ZrHfSiO6 [P2221], P2221 order with 100% unlike pairs
functional: MACE-MPA-0 (machine-learned potential)
volume: 21.2 Å^3/atom

CuAlCl2Br2 [Cm], +1% uniaxial strain along [010]
functional: PET-OMat-S+D3(BJ) (machine-learned potential)
volume: 23.1 Å^3/atom

Cd4Se3Te [Cm]
functional: PET-MAD-S 1.6 (machine-learned potential)
volume: 30.4 Å^3/atom

Sn2CSi5 [Cmm2], at 3 GPa
functional: PBE+D3
volume: 20.0 Å^3/atom

Hf2SnO6 [P-3m1]
functional: DFT (r2SCAN)
volume: 10.7 Å^3/atom

DyCo3B4O12 [R32]
functional: PBE+U
volume: 9.2 Å^3/atom

SnO2 [P63/mmc]
functional: AM05
volume: 28.8 Å^3/atom
measured: SnO2 (P42/mnm): volume 11.92 Å³/atom (diffraction)

MgGeN2 [P3m1], -0.5% biaxial strain in the (0001) plane
functional: DFT (LDA)
volume: 11.6 Å^3/atom

In2AsSb [P-4m2], -0.75% biaxial strain in the (100) plane
functional: PET-OMAD-S+D3(BJ) (machine-learned potential)
volume: 30.0 Å^3/atom

SnSiGe2 [P3m1], +2.4% uniaxial strain along [11-20]
functional: PET-MAD-S 1.6+D3(BJ) (machine-learned potential)
volume: 25.1 Å^3/atom

bcc In
functional: PBEsol+SOC
volume: 25.8 Å^3/atom
measured: In (I4/mmm): volume 26.14 Å³/atom (diffraction)

CuIn2Sn2 [C2/c], -4.5% uniaxial strain along [010]
functional: MACE-MPA-0 (machine-learned potential)
volume: 23.8 Å^3/atom

Co3Ag3Sn2 [Pmm2]
functional: DFT (PBEsol)
volume: 15.4 Å^3/atom

Ti2Ta2NbCo5 [P4/mmm], -3% biaxial strain in the (110) plane
functional: PET-OMAD-S (machine-learned potential)
volume: 12.9 Å^3/atom

Al2B2N3Sb [P3m1]
functional: PBE+D3(BJ)
volume: 11.0 Å^3/atom

rock-salt ZnO
functional: DFT (LDA)
volume: 9.4 Å^3/atom
measured: ZnO (P63mc): volume 11.90 Å³/atom (293 K, diffraction)

VTiCN [R3m], -1% uniaxial strain along [1-100]
functional: PET-OMat-S (machine-learned potential)
volume: 9.4 Å^3/atom

Ca3Ga [Fm-3m], at 4 GPa
functional: r2SCAN+D4
volume: 26.5 Å^3/atom

MgZn3S4 [Cm]
functional: SevenNet-l3i5+D3(BJ) (machine-learned potential)
volume: 20.2 Å^3/atom

MgCdHg2Te4 [Pmm2], -0.75% uniaxial strain along [001]
functional: DFT (r2SCAN)
volume: 35.0 Å^3/atom

MoNbS3Se [Pm]
functional: rVV10
volume: 19.8 Å^3/atom

BaCu2PBr [I4mm]
functional: DFT (PBE)
volume: 24.8 Å^3/atom

TiO2 [P6222], at 6 GPa
functional: optB88-vdW
volume: 18.3 Å^3/atom
measured: TiO2 (P42/mnm) at ambient pressure: volume 10.41 Å³/atom (diffraction)

V3CrO8 [Immm]
functional: DFT (PBE)
volume: 9.9 Å^3/atom

Y2GeSiO7 [Pm], +1% biaxial strain in the (001) plane
functional: MACE-MPA-0 (machine-learned potential)
volume: 14.0 Å^3/atom

HfTa3Si2Ge2 [Pm], at 3 GPa
functional: DFT (PBE)
volume: 16.2 Å^3/atom

ScCu2GaO4 [P-3m1], +1.5% biaxial strain in the (0001) plane
functional: MACE-MPA-0 (machine-learned potential)
volume: 12.7 Å^3/atom

PtCu5 [Cmmm], -1% uniaxial strain along [001]
functional: MEAM (force field)
volume: 12.4 Å^3/atom

V3Al2N [P4132], +1% biaxial strain in the (001) plane
functional: DFT (r2SCAN)
volume: 12.1 Å^3/atom

Ca3BaO [Pm-3m]
functional: revPBE+D3(BJ)
volume: 29.3 Å^3/atom

SrTiO3 [P4mm], at 15 GPa
functional: DFT (PBEsol)
volume: 11.0 Å^3/atom
measured: SrTiO3 (Pm-3m) at ambient pressure: volume 11.91 Å³/atom (diffraction)

LiNbO3-type ZnSnO3 [R3c], -1% uniaxial strain along [11-20]
functional: DFT (PBEsol)
volume: 11.3 Å^3/atom